[GGA-PBEsol] SrAu5 (P6/mmm): V/N = 20.7 Å³ per atom [experimental value: volume = 21.10 Å³/atom (diffraction)]